Simulation summary

r2SCAN predicts that HfTiMoPd [F$\bar{4}$3m] has an electronic DOS in a window of about ±0.2 eV centered on the Fermi energy of 0.405 states/eV per atom, an average Fermi velocity of 3.981 10⁵ m/s, a direction-averaged ω$_p$ of 3.391 eV and a product of resistivity and electron mean free path, averaged over directions of 18.92 10⁻¹⁶ Ω m².

SevenNet-0 (machine-learned potential) predicts that VPd$_2$Au [P4/mmm] has a V/N of 15 Å3/atom.

HSE06 predicts that In4GeS3 [I4/mmm] (+2% uniaxial strain along [100]) has a computed E$_g$ of 0.0 eV.

Experimentally, unstrained GeO2 (P42/mnm) has a static permittivity of 14.5 (single crystal, in the basal plane, infrared reflectance). PBEsol gives GeO$_2$ [Ima2] (uniaxially strained by -1% along [100]) a static dielectric constant ε$_0$ of 4.

PET-MAD-S 1.6+D3(BJ) (machine-learned potential) predicts that Mg$_3$ZnSe$_4$ [I$\bar{4}$2m] has a V/N of 25 Å3/atom.

r2SCAN gives Cs3RbCu2P2 [Pm] (remark: doubtful) a static dielectric constant ε$_0$ of 12.

LDA predicts that Au2AgCu [Immm] (remark: doubtful: it includes the strain energy of another functional's geometry) has a heat of formation of 0.0 eV per atom.

LDA predicts that MgNiP [P$\bar{6}$m2] has a heat of formation of -0.6 eV per atom.

r2SCAN gives Co$_3$NiMn$_4$ [Im$\bar{3}$m] a computed E$_g$ of 0.0 eV.

PBEsol predicts that ZrRuS [F$\bar{4}$3m] (remark: without LO-TO splitting) has a top zone-centre optical mode of 236 cm-1.

r2SCAN gives FeRhCoSi [F$\bar{4}$3m] (uniaxially strained by +2% along [001]) a magnetization M of 1.4 μB/atom.

PBEsol gives Ni$_6$Ga$_4$MgAl [I4/mmm] a C$_{33}$ of 182.2 GPa, a C$_{44}$ of 99.73 GPa, a VRH Poisson's ratio of 0.344, a v$_L$ (polycrystal) of 5.401 km/s, a speed of sound (shear waves, polycrystal) of 2.634 km/s and a Debye temperature (elastic) of 383.8 K.

PET-OMAD-S (machine-learned potential) predicts that MgIn$_2$Se$_4$ [P$\bar{4}$2m] has a κ$_l$,avg (300 K) of 4.213 W/m·K, a lattice thermal conductivity perpendicular to the c axis at 300 K of 4.813 W/m·K, a c-axis phonon thermal conductivity κ$_{ph}$ at T = 300 K of 3.013 W/m·K and a directionally averaged lattice thermal conductivity at 300 K without isotope scattering of 4.276 W/m·K.

Measurements on CdS (F-43m) find a highest zone-centre phonon of 246 cm⁻¹ (film, 4.1 nm, 100 K, in situ resonant Raman). PBEsol predicts that cubic CdS [F$\bar{4}$3m] (under biaxial strain of -0.5% in the (110) plane) (remark: without LO-TO splitting) has a top zone-centre optical mode of 237 cm-1.

PBEsol gives WSe$_4$ [P4/mcc] a heat of formation of -0.2 eV per atom.

LDA predicts that Ti$_2$GeAsTe$_2$ [P$\bar{4}$m2] (at the lattice parameters of Ti$_2$SiAsTe$_2$) has a min. optical phonon freq. at Γ (imag. as negative) of 72.76 cm-1.

r2SCAN+D3(BJ) predicts that MgSnO$_3$ [P2$_1$/m] has a lattice parameter along the a axis of 5.694 Å, a lattice parameter b of 3.232 Å, a c-axis lattice parameter of 7.764 Å, a mass density of 4.679 g/cm3, a mean nearest-neighbour distance of 1.966 Å and a cell angle beta (conventional cell) of 108.4 °.

MS1 gives GaAlSb$_2$ [Pmc2$_1$] (remark: doubtful) a m$_e$* of 0.10 m_0.

RS-DDH gives K2MgGeSe4 [I-42m] a computed E$_g$^dir of 3.482 eV.

HSE06 gives SnGe$_3$SeTe$_3$ [Pm] (under biaxial strain of -1.5% in the (001) plane) a computed E$_g$^dir of 0.739 eV.

PET-MAD-S 1.6 (machine-learned potential) gives Nb2MoCN2 [Amm2] a highest zone-center phonon frequency of the computed cell of 676.9 cm-1.

r2SCAN gives InAl$_2$NP$_2$ [Imm2] (at p = 8 GPa) a longest In–X distance (X = first-shell neighbor) of 2.479 Å and a (V − V$_0$)/V$_0$ of -6.462 %.

HSE06 gives Zr$_8$AlGa [P4/m] a V/N of 22 Å3/atom.

r2SCAN gives In2PBi [I-42d] (on the lattice of In2AsBi) a min. optical phonon freq. at Γ (imag. as negative) of 40.03 cm-1.